Calculated properties

[RPBE] intermetallic Ni2MnGa in Fm-3m, no. 225: net spin moment = 1.06 μ_B/atom; vs expt.: saturation moment per atom 1.04 μB (L21, spontaneous magnetisation at 4.2 or 5 K)
[rVV10] chalcopyrite silver aluminum sulfide in I-42d, no. 122: calculated smallest direct gap = 1.71 eV; vs expt.: band gap 3.13 eV (chalcopyrite)
[PBE+D3] columbite manganese niobate (remark: D3 may have made this false): ion-clamped dielectric constant = 7.17
[PBE+D3] filled skutterudite CeRu4Sb12: spin moment per Ce atom = 0.58 μB
[revPBE] chalcopyrite cadmium tin arsenide: isotropic shear modulus = 22.3 GPa, isotropic Young's modulus = 57.2 GPa, polycrystalline Poisson's ratio ν = 0.281, c11 = 63.3 GPa, c12 = 33.4 GPa, c13 = 33.9 GPa; vs expt.: Young's modulus 75.3 GPa
[DFT-r2SCAN] CaV2O6 in C2/m: cell volume per atom = 14.2 Å³ per atom
[BEEF-vdW] β-sodium disulfide: formation energy from the elements = -0.90 eV atom⁻¹; vs expt.: formation enthalpy -398 kJ/mol (powder, 298.15 K, experimental value quoted from the National Bureau of Standards tables)
[r²SCAN, corrected for spin-orbit coupling] marcasite-type osmium diphosphide: calculated smallest direct gap = 1.04 eV